Calculated properties

Within r2SCAN, Sr5Hg2Si (I4/mcm, no. 140) is found to have a highest magnetic moment on any atom of 0.08 μB, a volume magnetization μ_0M of 0.06 T and a magnitude of the spin polarisation of the Fermi-level density of states of 62 %.

Within r2SCAN, MgIrSb (F-43m, no. 216) is found to have a r2SCAN superconducting gap anisotropy on the Fermi surface of 35 %, a clean-limit coherence length (r2SCAN) of 418 nm, a London penetration depth λ_L in the clean limit of 38 nm, a r2SCAN-calculated λ × mean-squared phonon energy of 120 meV² and an α²F-weighted log-average phonon energy from r2SCAN of 10.6 meV.

GeSiAsH (Pnma, no. 62) was studied in r2SCAN+D4, where its formation enthalpy equals 0.00 eV atom⁻¹.

AcAs (Fm-3m) was studied in r2SCAN+rVV10, where its theoretical density equals 7.59 g/cm^3, its ΔE vs. competing phases equals -429 meV/atom and its cohesion energy equals 5.23 eV atom⁻¹.

A15 Ti3Hg was studied in r2SCAN, where its solar-weighted absorptance of a planar surface equals 35 %, its plasmonic quality factor −ε_1/ε_2 at 633 nm equals 0.43, its R(633 nm) equals 64 %, its light transmittance τ_v of a layer of thickness 10 nm under daylight illumination equals 26 %, its variation of reflectance R with polarisation at 633 nm equals 0 points and its imaginary part of the interband dielectric function averaged over 800–2500 nm equals 63.2.

Within r2SCAN, SrZn2O3 (Cmc2_1, no. 36) is found to have a high-frequency dielectric constant ε_∞ (r2SCAN) of 3.78.

HoPd4Ge3 (P4/mmm, no. 123) was studied in PBEsol, Reuss's bound at 300 K, where its PBEsol-calculated K_Reuss at 300 K equals 127.1 GPa.

Within Boltzmann equation in PET-MAD, on a structure that the potential relaxed and DFT didn't, LiCdScF6 (P-31c, no. 163) (temperature: 300) is found to have a MLIP-BTE ⟨κ_lat⟩ at 300 K of 2.46 W/(m K), a κ_L along the highest-κ_L direction (BTE, MLIP, 300 K) of 3.08 W/(m K), a phonon thermal conductivity κ_ph in the direction where it is lowest, from the Boltzmann equation with an ML potential at 300 K of 2.15 W/(m K), a max/min LTC anisotropy at 300 K (MLIP-BTE) of 1.43, a directionally averaged lattice thermal conductivity κ_L of the isotopically pure crystal at 300 K from the phonon BTE with an ML potential of 2.47 W/(m K) and an avg. phonon linewidth/frequency (300 K, BTE, ML potential) of 5.6 %.

Within r2SCAN+D4, PtHf2N2I4 (C2/m, no. 12) is found to have a formation enthalpy of -1.17 eV atom⁻¹.

K3V3O6(AsO4)2 (P31m, no. 157) was studied in r2SCAN, where its mean atomic volume equals 15.0 Å³ per atom. As measured, K3V3O6(AsO4)2 (Pnma) has a volume of 14.89 Å³/atom (298 K, diffraction).

Within r2SCAN, for the best-conducting or the mean polarisation, Y2Pt2Pb (P4/mbm, no. 127) is found to have a lowest plasmon energy ħω_p (highest-conductivity or averaged polarization) of 10.44 eV.

Cs2PtF6 (P-3m1, no. 164) was studied in r2SCAN, where its electronic dielectric constant equals 2.46, its frequency of the softest optical mode at the Brillouin-zone center equals 58 1/cm and its highest Γ-point phonon frequency including LO–TO splitting equals 593 1/cm.

Within r2SCAN, of the electrons alone, at long wavelengths, HfHF3 (R-3m, no. 166) is found to have a real part of the refractive index of 1.938 and an optical birefringence of 0.553.

Pd2O3F2 (C2/m, no. 12) (temperature: 300) was studied in Boltzmann equation in r2SCAN, where its orientation-averaged phonon thermal conductivity at 300 K from r²SCAN Boltzmann transport calculations equals 28.81 W/(m K) and its off-diagonal fraction κ_OD/κ_L at 300 K (BTE, r2SCAN) equals 0.0 %.

HgIn (P-6m2, no. 187) was studied in r2SCAN, where its theoretical density equals 10.03 g/cm^3, its ΔE vs. competing phases equals 35 meV/atom, its cohesion energy equals 1.42 eV atom⁻¹ and its density of states at the Fermi level equals 0.38 per eV per atom.

Within r2SCAN+rVV10, CsLi(NH2)2 (P6222) is found to have a K of 24 GPa, a modulus of elasticity in shear of 10 GPa and a Young's modulus E of 27 GPa.